1. SiO2 (Cc): DFT (PBEsol) lattice constant a 5.087 Å, lattice constant b 8.728 Å, lattice constant c 8.379 Å, density 2.146 g/cm³, mean distance to the nearest neighbour 1.616 Å, β of the conventional cell 91.56 ° [expt.: a = 18.49, b = 4.991 Å (single crystal, single-crystal X-ray diffraction, on the paper's own axes), density = 2.27 g/cm³ (tridymite (monoclinic))]
2. CrVO4-type PVO4: DFT (r2SCAN) lattice constant a 5.225 Å, lattice constant b 7.790 Å, lattice constant c 6.341 Å, density 3.755 g/cm³, mean distance to the nearest neighbour 1.599 Å, shortest distance from O to its first shell of neighbours 1.517 Å [expt.: a = 5.232, b = 7.774, c = 6.285 Å (X-ray diffraction, on the paper's own axes)]
3. TaSiC2 (No. 160), -2.4% [1-100] uniaxial strain: DFT (r2SCAN) lattice constant a 3.151 Å, lattice constant c 16.67 Å, density 7.981 g/cm³, mean distance to the nearest neighbour 1.944 Å, shortest distance from Ta to its first shell of neighbours 2.037 Å, longest distance from Ta to its first shell of neighbours 2.179 Å
4. GeHfO3 (I4/m): DFT (PBEsol) lattice constant a 12.66 Å, lattice constant c 3.844 Å, density 6.451 g/cm³, mean distance to the nearest neighbour 1.913 Å
5. Sr2TiN2I2 (No. 139), under 10 GPa: DFT (PBEsol) lattice constant a 4.063 Å, lattice constant c 16.06 Å, density 6.327 g/cm³, mean distance to the nearest neighbour 2.433 Å, mean distance from the I site to its first shell of neighbours 2.913 Å
6. ordered In0.5GaAl0.5O3 (No. 146), R3 ordering, 54% unlike pairs: DFT (PBEsol) lattice constant a 5.069 Å, lattice constant c 13.59 Å, density 6.216 g/cm³, mean distance to the nearest neighbour 1.932 Å
7. Cr3FeSi4 (No. 146), (0001) biaxial strain, ε = +3.6%: DFT (PBE) lattice constant a 6.711 Å, lattice constant c 7.675 Å, density 5.395 g/cm³, mean distance to the nearest neighbour 2.341 Å, shortest distance from Si to its first shell of neighbours 2.220 Å, longest distance from Si to its first shell of neighbours 2.974 Å
8. ordered Sc0.75Al0.25N (No. 6), +2% [100] uniaxial strain: DFT (PBE) lattice constant a 4.614 Å, lattice constant b 3.559 Å, lattice constant c 6.287 Å, density 3.504 g/cm³, mean distance to the nearest neighbour 2.030 Å, shortest distance from Sc to its first shell of neighbours 2.054 Å
9. ordered In0.5Ga0.5P (No. 160), (0001) biaxial strain, ε = -2%: DFT (PBE) lattice constant a 3.971 Å, lattice constant c 40.26 Å, density 4.465 g/cm³, mean distance to the nearest neighbour 2.431 Å, shortest distance from In to its first shell of neighbours 2.501 Å, longest distance from In to its first shell of neighbours 2.571 Å
10. Fe2PtNi (No. 99), +1% [001] uniaxial strain: DFT (PBEsol) lattice constant a 2.601 Å, lattice constant c 21.67 Å, density 12.42 g/cm³, mean distance to the nearest neighbour 2.529 Å, shortest distance from Fe to its first shell of neighbours 2.490 Å, longest distance from Fe to its first shell of neighbours 2.665 Å
11. LuAlZrO5 (No. 38), under 6 GPa: DFT (r2SCAN) lattice constant a 10.38 Å, lattice constant b 3.817 Å, lattice constant c 10.26 Å, density 6.103 g/cm³, mean distance to the nearest neighbour 1.963 Å
12. Zr3Ta3Ga4 (No. 38), (001) biaxial strain, ε = +1.6%: DFT (PBE) lattice constant a 3.598 Å, lattice constant b 10.27 Å, lattice constant c 10.08 Å, density 9.766 g/cm³, mean distance to the nearest neighbour 2.657 Å, shortest distance from Ga to its first shell of neighbours 2.473 Å
13. ordered Hf0.75Ti0.25O2 (No. 21): DFT (PBEsol) lattice constant a 5.541 Å, lattice constant b 10.28 Å, lattice constant c 5.547 Å, density 7.480 g/cm³, mean distance to the nearest neighbour 1.999 Å
14. BePb4SSe4 (No. 107), under 4.5 GPa: rev-vdW-DF2 lattice constant a 4.142 Å, lattice constant c 28.50 Å, density 8.053 g/cm³, mean distance to the nearest neighbour 2.619 Å, shortest distance from Se to its first shell of neighbours 2.222 Å, longest distance from Se to its first shell of neighbours 2.942 Å
15. ordered Sc0.5Al0.5N (No. 156): DFT (PBE) lattice constant a 3.340 Å, lattice constant c 5.210 Å, density 3.298 g/cm³, mean distance to the nearest neighbour 1.953 Å, shortest distance from N to its first shell of neighbours 1.891 Å, longest distance from N to its first shell of neighbours 2.167 Å
16. SrAgSF (No. 129), -3.6% [001] uniaxial strain: DFT (PBEsol) lattice constant a 4.087 Å, lattice constant c 8.593 Å, density 5.705 g/cm³, mean distance to the nearest neighbour 2.544 Å, shortest distance from F to its first shell of neighbours 2.458 Å, longest distance from F to its first shell of neighbours 2.458 Å [expt.: unstrained SrAgSF (P4/nmm): a = 4.059 Å]
17. SnGe3Se2Te2 (C2/m): DFT (PBEsol) lattice constant a 13.70 Å, lattice constant b 4.123 Å, lattice constant c 7.143 Å, density 6.261 g/cm³, mean distance to the nearest neighbour 2.845 Å, β of the conventional cell 99.78 °
18. orthorhombic NiSi (No. 62): DFT (PBEsol) lattice constant a 5.081 Å, lattice constant b 3.376 Å, lattice constant c 5.506 Å, density 6.103 g/cm³, mean distance to the nearest neighbour 2.264 Å, shortest distance from Si to its first shell of neighbours 2.264 Å [expt.: a = 5.182, b = 3.334, c = 5.619 Å (powder X-ray diffraction, on the paper's own axes), density = 5.86 g/cm³ (B31 (MnP type))]
19. Nb5N6 (No. 193): DFT (PBEsol) lattice constant a 5.179 Å, lattice constant c 10.31 Å, density 7.608 g/cm³, mean distance to the nearest neighbour 2.138 Å [expt.: a = 5.193, c = 10.38 Å (diffraction)]
20. Ni3Ag3Sn2 (No. 160): DFT (PBE) lattice constant a 4.470 Å, lattice constant c 22.43 Å, density 9.462 g/cm³, mean distance to the nearest neighbour 2.681 Å
21. In5AlP6 (No. 115): DFT (PBEsol) lattice constant a 4.109 Å, lattice constant c 17.40 Å, density 4.447 g/cm³, mean distance to the nearest neighbour 2.503 Å, shortest distance from In to its first shell of neighbours 2.536 Å, longest distance from In to its first shell of neighbours 2.545 Å
22. ordered Si0.5Ge0.5C7 (No. 44), (100) biaxial strain, ε = +0.75%: DFT (PBE) lattice constant a 5.366 Å, lattice constant b 5.499 Å, lattice constant c 7.825 Å, density 3.867 g/cm³, mean distance to the nearest neighbour 1.608 Å, shortest distance from Si to its first shell of neighbours 1.760 Å
23. TlCoZrF7 (No. 63): PBE+U lattice constant a 6.608 Å, lattice constant b 11.00 Å, lattice constant c 8.298 Å
24. TiHf3C3N (R3m), +2% biaxial strain in the (0001) plane: DFT (PBE) lattice constant a 3.292 Å, lattice constant c 31.08 Å, density 10.82 g/cm³, mean distance to the nearest neighbour 2.271 Å, shortest distance from Ti to its first shell of neighbours 2.243 Å, longest distance from Ti to its first shell of neighbours 2.288 Å
25. La2YLuO6 (No. 6): DFT (PBE) lattice constant a 6.042 Å, lattice constant b 3.857 Å, lattice constant c 6.454 Å, density 7.043 g/cm³, mean distance to the nearest neighbour 2.287 Å, β of the conventional cell 91.69 °
26. ordered Sb2Se1.5Te1.5, freestanding sheet, uniaxially strained by +2.25% along a shortest lattice vector: DFT (PBE) lattice constant a 4.288 Å, lattice constant b 7.218 Å, mean distance to the nearest neighbour 2.916 Å, height between the outermost atoms 7.223 Å, shortest distance from Sb to its first shell of neighbours 2.800 Å, longest distance from Sb to its first shell of neighbours 3.164 Å
27. Hf2Zr2C3N (No. 160): DFT (PBEsol) lattice constant a 3.265 Å, lattice constant c 31.93 Å, density 9.960 g/cm³, mean distance to the nearest neighbour 2.281 Å, shortest distance from Zr to its first shell of neighbours 2.269 Å, longest distance from Zr to its first shell of neighbours 2.348 Å
28. hexagonal Sb2Te: PBE+D3(BJ) lattice constant a 4.307 Å, lattice constant c 17.21 Å, density 6.688 g/cm³, mean distance to the nearest neighbour 2.992 Å, shortest distance from Te to its first shell of neighbours 3.014 Å, longest distance from Te to its first shell of neighbours 3.397 Å [expt.: a = 4.272, c = 17.633 Å]
29. ordered Mg0.5Zn0.5In2O4 (No. 216), under 3 GPa: DFT (PBE) lattice constant a 8.972 Å, density 6.227 g/cm³, mean distance to the nearest neighbour 2.077 Å, shortest distance from Zn to its first shell of neighbours 2.033 Å, longest distance from Zn to its first shell of neighbours 2.033 Å, change in volume -2.108 %
30. SiPCl (No. 1): r²SCAN+D3(BJ) lattice constant a 5.431 Å, lattice constant b 5.433 Å, lattice constant c 6.170 Å, density 1.995 g/cm³, mean distance to the nearest neighbour 2.076 Å, shortest distance from Si to its first shell of neighbours 2.051 Å
31. Ti2VMn2Zn3 (No. 38), (001) biaxial strain, ε = +2%: DFT (PBEsol) (remark: doubtful) lattice constant a 3.025 Å, lattice constant b 5.959 Å, lattice constant c 12.18 Å, density 6.850 g/cm³, mean distance to the nearest neighbour 2.542 Å, shortest distance from Ti to its first shell of neighbours 2.659 Å
32. RbNiVF6 (No. 74): PBE+U lattice constant a 7.303 Å, lattice constant b 7.528 Å, lattice constant c 10.43 Å